DFT results

At the r²SCAN+rVV10 level, YMnIr2Al intermetallic (I-4m2, tetragonal) (remark: not the ground state) shows a magnetic moment of 0.78 μB/atom. At the HISS level, YAlWO6 (yttrium aluminum tungsten oxide) (P312, trigonal) shows a calculated E_g of 5.31 eV. At the PBEsol+DMFT level, iron diboride (Pmmn, orthorhombic) shows a calculated E_g of 0.00 eV. According to GGA-PBEsol, ordered Sc0.4Al0.6N (Imm2, orthorhombic) has a static dielectric constant ε_0 of 10.9. As measured, Sc0.4Al0.6N (wurtzite, P63mc) has a static permittivity of 28 (film, along c, resonator static capacitance fitted with FEM). At the PET-OMat-S (machine-learned potential) level, inverse Heusler Fe2CoSi (F-43m) shows an atomic volume of 11.0 Å³/atom. At the HSE level, ScInAl2N4 (P2/m) (+2% biaxial strain in the (001) plane, other dimensions held) shows a calculated E_g of 3.09 eV. At the PBEsol+DMFT level, Ta4NbVN6 (tantalum niobium vanadium nitride) (P-6, hexagonal) shows a largest screened d-shell local moment in the paramagnetic phase of 0.118 Bohr magnetons, a largest unscreened (instantaneous) d-shell local moment of 1.691 Bohr magnetons and a m*/m_band of 1.150. At the LDA level, WTiSi2 (tungsten titanium silicide) (P4mm, tetragonal) shows a density of electronic states g(E) within roughly 0.2 eV on either side of the Fermi level of 0.466 states/eV per atom and an average band velocity magnitude at E_F of 5.244 10⁵ m/s. At the HSE level, GaIn3N3As (P3m1, trigonal) shows a K_0 of 111 GPa. At the r²SCAN level, TiTa2Nb3 intermetallic (P4/mmm, tetragonal) (on the lattice of TiTa2Mo3) shows an average distance from each atom to its closest neighbor of 2.765 Å and an average distance from the Nb site to its 8 nearest neighbors of 2.770 Å. At the PET-OMat-S (machine-learned potential) level, cobalt monotelluride (P6_3/mmc, hexagonal) shows an atomic volume of 17.5 Å³/atom. At the rVV10 level, PbH4 (C2/c) (at 8 GPa) shows a wavenumber of the lowest-lying optical phonon at the Brillouin zone centre (negative if imaginary) of 39.98 cm⁻¹.